crystal	symmetry	system	method	remark	result	measured
ZrS2	Pca21	-0.75% uniaxial strain along [100]	GGA-PBEsol	without LO-TO splitting	ω<sub>max</sub>(Γ) 380 1/cm	unstrained ZrS2 (1T trigonal (phase I), P-3m1): highest zone-centre phonon 332.7 cm⁻¹ (powder, Raman scattering)
WMoSe4	P-6m2	+2.4% biaxial strain in the (0001) plane, other dimensions held	GFN1-xTB (tight binding)	-	m<sub>e</sub>* 0.93 m0	-
Cd<sub>5</sub>MgS<sub>6</sub>	P31m, #157	ε_[0001] = +3%, uniaxial	GLLB-SC	-	hole conductivity effective mass (directional harmonic mean) 0.546 m0	-
CdMnS2	Cm	+1.2% uniaxial strain along [100]	GGA-PBE	-	largest local magnetic moment (spin contribution) 4.192 μB; strain-induced change in total energy 0.486 meV/atom; σ<sub>uniaxial</sub> (tensile > 0) 0.591 GPa	-
TiV2NbSi8	Pmm2	-2% biaxial strain in the (001) plane	r²SCAN	-	mean atomic volume 13.4 Å³ per atom	-
SnGeO2	P4mm	-	vdW-DF-C09	-	theoretical bandgap 0.55 eV	-
N<sub>2</sub>PbTi	P4/nmm, #129	-	GGA-PBEsol	-	mean atomic volume 14.1 Å³ per atom	-
AlAs<sub>3</sub>GaIn	P3m1, #156	+1.5% strain along [11-20], no Poisson relaxation	GGA-PBE	-	lowest ω<sub>opt</sub>(Γ) (< 0 if imaginary) 45.78 1/cm	-
SnTe<sub>2</sub>Zn	P-6m2, #187	-	LDA	doubtful	theoretical bandgap 0.25 eV	-
tin (Sn)	P6<sub>3</sub>/mmc, #194	+1.6% biaxial strain parallel to (11-20)	GFN1-xTB (tight binding)	-	mean atomic volume 35.0 Å³ per atom	unstrained Sn (I41/amd): volume 27.05 Å³/atom (diffraction)
AlB2N3	Fmm2	at 2 GPa	rVV10	-	mean atomic volume 10.0 Å³ per atom	-
LaLuAl2O6	I-42m	-	GGA-PBEsol	-	m<sub>e</sub>* 0.71 m0	-